DFT results

DFT-LDA run on CaPdZnGa in #160 finished: density of states within about 0.2 eV of the Fermi level = 0.507 states/eV per atom, mean Fermi velocity = 6.031 10⁵ m/s
r2SCAN meta-GGA run on MnTiF6 in #225, +1% uniaxial strain along [111] finished: volume = 15.6 Å³/atom
PET-OMat-S (machine-learned potential) run on SrMgCu2Si2 in P-3m1 finished: shear modulus (Hill average) = 44.23 GPa, Young's modulus (Hill average) = 109.2 GPa, elastic constant C11 = 155.9 GPa, elastic constant C12 = 41.79 GPa, elastic constant C13 = 31.88 GPa, elastic constant C33 = 107.2 GPa
r2SCAN meta-GGA run on antiperovskite Co4N, +2% uniaxial strain along [111] finished: lattice constant a = 3.711 Å, density = 8.122 g/cm³, mean distance to the nearest neighbour = 2.004 Å, shortest distance from Co to its first shell of neighbours = 1.855 Å, longest distance from Co to its first shell of neighbours = 2.648 Å, mean transverse strain = -0.756 % [experimental value: unstrained Co4N (Pm-3m): a = 3.738 Å]
DFT (PBEsol) run on Fr3At2IBr3Cl3 in #8 (remark: without LO-TO splitting) finished: highest zone-center phonon = 239 cm-1
HSE06+D3 run on VNbO5 in #129 (remark: doubtful: two programs disagree under rVV10) finished: lattice constant c = 4.235 Å
rVV10 run on Ga2TeS4 in C2/m finished: hole mass (harmonic mean over directions) = 0.679 m_e, shear modulus (Hill average) = 13.56 GPa, Young's modulus (Hill average) = 33.87 GPa, highest zone-centre vibration of the computed cell = 376.7 cm⁻¹, Poisson's ratio (Hill average) = 0.249
r2SCAN meta-GGA run on RbLi2YCl6 in #148, at 4 GPa (remark: without LO-TO splitting) finished: highest zone-center phonon = 359 cm-1
DFT (PBEsol) run on ZrTa5C6 in #164 finished: elastic constant C33 = 560.6 GPa, elastic constant C44 = 257.9 GPa, Poisson's ratio (Hill average) = 0.227, longitudinal speed of sound in a polycrystal = 6.824 km/s, transverse speed of sound in a polycrystal = 4.056 km/s, elastic Debye temperature = 597.6 K
r2SCAN meta-GGA run on Hg3Zn4Se7 in #119 finished: hole mass (harmonic mean over directions) = 0.136 m_e
r2SCAN meta-GGA run on La2CoSn in #160, +1.6% biaxial strain in the (11-20) plane, other dimensions held finished: density of states within about 0.2 eV of the Fermi level = 0.918 states/eV per atom, mean Fermi velocity = 2.225 10⁵ m/s, energy relative to the unstrained cell = 3.122 meV/atom, mean in-plane stress, positive in tension = 1.094 GPa
DSH run on CaMgVI6 in #149 finished: largest spin moment on one atom = 2.729 μB
HSE06 hybrid DFT run on ilmenite-type MgGeO3 in R-3 finished: theoretical band gap = 5.95 eV [experimental value: MgGeO3 (Pbca): optical gap 5.68 eV (polycrystal, 295 K, diffuse reflectance)]
r2SCAN meta-GGA run on Nb5Bi in Cmmm finished: volume = 19.0 Å³/atom
r2SCAN meta-GGA run on Y2ZnIn3 in #8 finished: formation energy = -0.56 eV/atom
PBEsol+D3 run on In2Ga2TeSe5 in Cm (remark: doubtful: it includes the strain energy of another functional's geometry) finished: energy of mixing from InGaSe3 and InGaTe3 in the Cmc21 structure = 3.170 meV/atom
optB86b-vdW run on CdAu2Al in #123 finished: theoretical band gap = 0.00 eV
HSE06 hybrid DFT run on LaSe2 in #12 finished: theoretical band gap = 2.01 eV [experimental value: LaSe2 (P21/c): band gap 1.06 eV (film, optical transmission)]
r2SCAN meta-GGA run on ordered MgS0.5Te0.5 in #160, +4.5% biaxial strain in the (0001) plane, other dimensions held finished: theoretical band gap = 2.06 eV
vdW-DF3-opt2 run on Ti2CSi in #26 finished: volume = 11.8 Å³/atom
DFT-LDA run on CaLa2Zn in #123 finished: theoretical band gap = 0.00 eV
DFT (PBEsol) run on BaInBi in #156 (remark: doubtful) finished: mean electronic relative permittivity = 31.23, long-wavelength refractive index (mean over directions) = 5.588
DFT (PBEsol) run on In2SnBi2 in #12, +1% biaxial strain in the (100) plane finished: mean in-plane stress, positive in tension = 0.564 GPa
r2SCAN meta-GGA run on PbGe3 in #122 finished: density = 6.543 g/cm³, mean distance to the nearest neighbour = 2.541 Å, lattice constant a = 6.021 Å, lattice constant c = 11.91 Å, mean distance from the Pb site to its 4 nearest neighbours = 2.726 Å